Simulation summary

Wadsley–Roth Nb<sub>9</sub>O<sub>21</sub>(PO<sub>4</sub>) (I-4, tetragonal) by r2SCAN -> volume per atom 13 Å3/atom [experimental value: volume = 13.31 Å³/atom (diffraction)]
Zr2Tc (I4/mmm) by PBEsol -> volume per atom 19 Å3/atom
TlSH (P21/m) by r²SCAN+rVV10 -> volume per atom 21 Å3/atom
monoclinic Cs<sub>2</sub>BrCl<sub>5</sub> (P2<sub>1</sub>/m, monoclinic) by r²SCAN+rVV10 -> volume per atom 33 Å3/atom
monoclinic Cd<sub>2</sub>P<sub>3</sub>Cl (C2/c, monoclinic) by HSE06 -> volume per atom 23 Å3/atom [experimental value: Cd2P3Cl (Cc): volume = 22.13 Å³/atom (diffraction)]
monoclinic intermetallic Pt<sub>2</sub>Cu<sub>7</sub>Al<sub>7</sub> (C2/m, monoclinic) by r2SCAN -> volume per atom 14 Å3/atom
monoclinic CsScTe<sub>3</sub> (cesium scandium telluride) (P2<sub>1</sub>/c, monoclinic), spin-paired calculation by r2SCAN -> volume per atom 38 Å3/atom
orthorhombic KInCl<sub>4</sub> (potassium indium chloride) (Pnma, orthorhombic), spin-paired calculation by r2SCAN -> volume per atom 33 Å3/atom
CsNb2HO5 (I41md) by r2SCAN -> volume per atom 16 Å3/atom
BaAgSn (P63/mmc) by r²SCAN+rVV10 -> volume per atom 32 Å3/atom
cubic KSrGaH<sub>6</sub> (potassium strontium gallium hydride) (F-43m, cubic) by r²SCAN+rVV10 -> volume per atom 12 Å3/atom
CuBr (Fm-3m) by PBEsol -> volume per atom 18 Å3/atom [experimental value: CuBr (F-43m): volume = 23.03 Å³/atom (diffraction)]
hexagonal In<sub>3</sub>Nb<sub>2</sub>MoS<sub>6</sub> (indium niobium molybdenum sulfide) (P-62m, hexagonal) by rev-vdW-DF2 -> volume per atom 21 Å3/atom
InF3·3H2O (Pc) by r²SCAN+rVV10 -> volume per atom 10 Å3/atom
hexagonal intermetallic TcRh<sub>5</sub> (P-6m2, hexagonal) by r2SCAN -> volume per atom 14 Å3/atom
orthorhombic HgCl<sub>2</sub> (mercury chloride) (Pnma, orthorhombic) by optB86b-vdW -> volume per atom 27 Å3/atom [experimental value: volume = 27.37 Å³/atom (diffraction)]
tetragonal SrIrSi (strontium iridium silicide) (P4/nmm, tetragonal) by r²SCAN+rVV10 -> volume per atom 24 Å3/atom
trigonal SrTa<sub>2</sub>N<sub>2</sub> (strontium tantalum nitride) (P-3m1, trigonal) by r2SCAN -> volume per atom 14 Å3/atom
monoclinic La<sub>2</sub>C<sub>2</sub>H (C2/c, monoclinic) by r2SCAN -> volume per atom 19 Å3/atom
orthorhombic PbGa<sub>2</sub>O<sub>4</sub> (lead gallium oxide) (Ama2, orthorhombic) by HSE06 -> volume per atom 15 Å3/atom [experimental value: volume = 15.07 Å³/atom (diffraction)]
orthorhombic TaI<sub>2</sub>Cl<sub>2</sub> (Immm, orthorhombic) by r²SCAN+rVV10 -> volume per atom 30 Å3/atom
monoclinic Te<sub>3</sub>Cl<sub>2</sub> (P2<sub>1</sub>/c, monoclinic) by r²SCAN+D4 -> volume per atom 31 Å3/atom [experimental value: volume = 30.26 Å³/atom (diffraction)]
tetragonal BeS<sub>2</sub> (beryllium sulfide) (I-42d, tetragonal) by r2SCAN -> volume per atom 17 Å3/atom
tetragonal MgAg<sub>8</sub>Sb (magnesium silver antimonide) (P4/m, tetragonal) by r2SCAN -> volume per atom 18 Å3/atom
hexagonal intermetallic RbHg<sub>3</sub> (P6<sub>3</sub>/mmc, hexagonal) by r2SCAN -> volume per atom 33 Å3/atom
triclinic K<sub>2</sub>In<sub>2</sub>Al<sub>3</sub>F<sub>13</sub> (potassium indium aluminum fluoride) (P-1, triclinic) by r²SCAN+rVV10 -> volume per atom 14 Å3/atom
orthorhombic SnBrCl (Pnma, orthorhombic) by r²SCAN+rVV10 -> volume per atom 28 Å3/atom
trigonal Ti<sub>2</sub>TaN<sub>3</sub> (titanium tantalum nitride) (P-3m1, trigonal) by r2SCAN -> volume per atom 10 Å3/atom
monoclinic NbO<sub>2</sub>(ClO<sub>2</sub>) (C2, monoclinic) by r²SCAN+rVV10 -> volume per atom 15 Å3/atom
tetragonal Zn<sub>2</sub>SeBr<sub>2</sub> (P-4m2, tetragonal) by HSE06+D3 -> volume per atom 26 Å3/atom
CaMgSn2O6 (R-3) by r2SCAN -> volume per atom 12 Å3/atom
monoclinic NbSe<sub>2</sub>I<sub>2</sub> (C2/m, monoclinic) by optB86b-vdW -> volume per atom 30 Å3/atom